| Compound | Symmetry | observed | Functional | V_0 (MLIP-relaxed structure) [Å3/atom] | Formation energy ΔE_f with structures relaxed and evaluated by a machine-learned interatomic potential [eV/atom] | Machine-learned force field energy above the hull of competing phases at MLFF-optimised geometries [meV per atom] |
|---|---|---|---|---|---|---|
| luberoite (Pt5Se4) | - | volume 18.35 Å³/atom (diffraction), formation enthalpy -63.4 kcal/mol, or -0.305 eV/atom (298 K) | the learned potential PET-MAD, at its own relaxed structure and not DFT's | 18.84 | -0.373 | -43 |
| O6SiSr2Ti | P2_1/m, monoclinic | - | the learned potential PET-MAD, at its own relaxed structure and not DFT's | 13.23 | -3.294 | 85 |
| Ni2Se3 | Pmmn, orthorhombic | - | the learned potential PET-OMATPES, at its own relaxed structure and not DFT's | 22.01 | -0.207 | 145 |
| Hf2NNi5 | C2, monoclinic | - | the learned potential PET-OMATPES, at its own relaxed structure and not DFT's | 12.17 | -0.655 | 98 |
| Ba2Si | P2_1/c, monoclinic | Ba2Si (Pnma): formation enthalpy -107 kJ/mol (powder, Knudsen effusion vapour pressures) | the learned potential PET-MAD, at its own relaxed structure and not DFT's | 41.80 | -0.398 | 59 |
| Zn3As2 | P63/mmc | Zn3As2 (Pn-3m): volume 19.61 Å³/atom (diffraction); Zn3As2 (tetragonal): formation enthalpy -134.7 kJ/mol (298 K) | the learned potential PET-MAD, at its own relaxed structure and not DFT's | 20.61 | -0.186 | 44 |
| Al2IrO5 | Pbam, orthorhombic | - | the learned potential PET-MAD, at its own relaxed structure and not DFT's | 11.74 | -2.217 | 203 |
| MoIrAl3 | Cmcm | - | the learned potential PET-MAD, at its own relaxed structure and not DFT's | 14.50 | -0.497 | 155 |
| As2Mo | Cmce, orthorhombic | As2Mo (C2): volume 16.77 Å³/atom (diffraction) | the learned potential PET-MAD, at its own relaxed structure and not DFT's | 17.60 | -0.106 | 192 |
| Pd5Te4 | Fm-3m, cubic | - | the learned potential PET-MAD, at its own relaxed structure and not DFT's | 24.15 | -0.281 | 118 |
| AuO | P2/m, monoclinic | - | the learned potential PET-MAD, at its own relaxed structure and not DFT's | 15.72 | -0.077 | 46 |
| As2Sr3 | P-4m2, tetragonal | As2Sr3 (phase not stated): formation enthalpy -147.3 kcal/mol (298 K) | the learned potential PET-MAD, at its own relaxed structure and not DFT's | 33.58 | -1.283 | 79 |